[RPBE] Tm2S3 [Ia-3]: lattice parameter along the a axis = 12.679 angstrom; vs experiment: a = 12.489 Å (diffraction)
[r2SCAN0] NbSbO4 [Pna2_1]: lattice parameter along the a axis = 5.529 angstrom, b = 4.903 angstrom, c-axis length = 11.851 angstrom; vs experiment: a = 5.557, b = 4.932, c = 11.795 Å (diffraction, on the paper's own axes)
[r2SCAN+D4] rutile iron(II) fluoride: lattice parameter along the a axis = 4.639 angstrom, c-axis length = 3.324 angstrom; vs experiment: a = 4.69, c = 3.309 Å (tetragonal)
[rVV10] NaCaB5O6(OH)6·5H2O [P-1]: lattice parameter along the a axis = 6.628 angstrom, b = 8.711 angstrom, c-axis length = 12.801 angstrom, α = 105.26 degrees, β = 90.68 degrees, unit-cell parameter γ = 108.14 degrees
[r2SCAN+rVV10] rock-salt AgBr [Fm-3m]: lattice parameter along the a axis = 5.735 angstrom; vs experiment: a = 5.772 Å (NaCl type, 298 K)
[optB86b-vdW] lanthanum oxysulfate (La2O2(SO4)) [C2/c]: lattice parameter along the a axis = 14.362 angstrom, b = 4.280 angstrom, c-axis length = 8.372 angstrom, β = 107.07 degrees; vs experiment: a = 14.362, b = 4.288, c = 8.391 Å (single crystal, single-crystal diffraction, on the paper's own axes)
[revPBE] CaCuP2O7 [P21/c]: lattice parameter along the a axis = 5.380 angstrom, b = 8.234 angstrom, c-axis length = 13.634 angstrom, β = 110.68 degrees
[rVV10] LiInS2 [Pna21]: lattice parameter along the a axis = 6.964 angstrom, b = 8.075 angstrom, c-axis length = 6.566 angstrom; vs experiment: a = 6.887, b = 8.05, c = 6.474 Å (diffraction, on the paper's own axes)
[RPBE] rock-salt titanium nitride [Fm-3m]: lattice parameter along the a axis = 4.274 angstrom; vs experiment: a = 4.23 Å
[r2SCAN] Na2ZnGe2Se6 [I4/mcm]: lattice parameter along the a axis = 7.872 angstrom, c-axis length = 18.874 angstrom; vs experiment: a = 7.757, c = 18.734 Å (293 K, diffraction)
[optB88-vdW] K2EuGeSe5 [P2_1/c]: lattice parameter along the a axis = 11.868 angstrom, b = 9.960 angstrom, c-axis length = 8.813 angstrom, β = 89.61 degrees
[r2SCANh] Cs3Cu2I5 [Pnma]: lattice parameter along the a axis = 10.282 angstrom, b = 11.740 angstrom, c-axis length = 14.460 angstrom; vs experiment: a = 10.174, b = 11.653, c = 14.362 Å (diffraction, on the paper's own axes)
[r2SCAN+rVV10] YAu2 [I4/mmm]: lattice parameter along the a axis = 3.702 angstrom, c-axis length = 8.987 angstrom; vs experiment: a = 3.691, c = 8.959 Å (MoSi2 type)
[LDA] manganese germanium diarsenide (MnGeAs2) [I-42d]: lattice parameter along the a axis = 5.643 angstrom, c-axis length = 10.778 angstrom
[PBE0] Rb4Ge(P2S6)2 [C2/c]: lattice parameter along the a axis = 12.831 angstrom, b = 8.368 angstrom, c-axis length = 24.055 angstrom, β = 101.93 degrees
[revPBE] niobium iron antimonide half-Heusler: lattice parameter along the a axis = 5.984 angstrom; vs experiment: a = 5.956 Å (300 K, powder XRD)
[HSE06+D3] CsCu2I3 [Cmcm]: lattice parameter along the a axis = 10.249 angstrom, b = 12.795 angstrom, c-axis length = 5.991 angstrom; vs experiment: a = 10.505, b = 13.147, c = 6.072 Å (diffraction, on the paper's own axes)
[PBE] tetragonal Heusler Rh2FeSn: lattice parameter along the a axis = 4.148 angstrom, c-axis length = 7.087 angstrom; vs experiment: a = 4.15, c = 6.91 Å
[LAK] Zn2Mo3O8 [P63mc]: lattice parameter along the a axis = 5.823 angstrom, c-axis length = 10.002 angstrom; vs experiment: a = 5.775, c = 9.915 Å (hexagonal)
[r2SCAN+D4] normal spinel zinc ferrite: lattice parameter along the a axis = 8.468 angstrom; vs experiment: a = 8.43 Å (franklinite, spinel)
[r2SCAN0] Cd4As2I3 [Pa-3]: lattice parameter along the a axis = 13.096 angstrom; vs experiment: a = 12.993 Å (single crystal, X-ray diffraction)
[BLYP] Ba3Bi2TeO9 [P-3c1]: lattice parameter along the a axis = 6.334 angstrom, c-axis length = 15.255 angstrom; vs experiment: a = 6.183, c = 14.864 Å (diffraction)
[vdW-DF-cx] monoclinic lanthanum phosphate: lattice parameter along the a axis = 6.482 angstrom, b = 7.068 angstrom, c-axis length = 8.270 angstrom, β = 126.52 degrees; vs experiment: a = 6.839, b = 7.075, c = 6.508 Å (monazite, P21/n setting, powder XRD, on the paper's own axes)
[r2SCAN+rVV10] rock-salt CsH [Fm-3m]: lattice parameter along the a axis = 6.285 angstrom; vs experiment: a = 6.39 Å (powder, 300 K)
[PBE+D3] tungsten tetrachloride (WCl4) [C2/m]: lattice parameter along the a axis = 11.822 angstrom, b = 6.452 angstrom, c-axis length = 8.176 angstrom, β = 131.34 degrees; vs experiment: a = 11.782, b = 6.475, c = 8.062 Å (single crystal, single-crystal X-ray diffraction, on the paper's own axes)
[rVV10] rhombohedral perovskite cesium germanium bromide: lattice parameter along the a axis = 7.885 angstrom, c-axis length = 9.825 angstrom; vs experiment: a = 7.899, c = 9.998 Å (powder X-ray diffraction)
[SCAN] NaIn(TeO3)2 [Pbca]: lattice parameter along the a axis = 8.256 angstrom, b = 13.615 angstrom, c-axis length = 10.640 angstrom; vs experiment: a = 8.265, b = 13.568, c = 10.673 Å (298 K, diffraction, on the paper's own axes)
[vdW-DF-cx] berthierite (FeSb2S4) [Pnma]: lattice parameter along the a axis = 11.076 angstrom, b = 3.609 angstrom, c-axis length = 13.422 angstrom; vs experiment: a = 11.385, b = 3.765, c = 14.147 Å (orthorhombic berthierite, Pnma setting, powder XRD, on the paper's own axes)
[LDA] B2 ScCu: lattice parameter along the a axis = 3.166 angstrom; vs experiment: a = 3.257 Å (experimental lattice constant quoted from earlier work)
[optB88-vdW] rhodium (Rh) [Fm-3m]: lattice parameter along the a axis = 3.833 angstrom; vs experiment: a = 3.803 Å (fcc, 298 K)
[r2SCAN0] calcium carbide (CaC2) [I4/mmm]: lattice parameter along the a axis = 3.869 angstrom, c-axis length = 6.388 angstrom; vs experiment: a = 3.87, c = 6.37 Å (C11 tetragonal)
[AM05] Sm2Ti2O5S2 [I4/mmm]: lattice parameter along the a axis = 3.803 angstrom, c-axis length = 22.867 angstrom; vs experiment: a = 3.819, c = 22.964 Å (diffraction)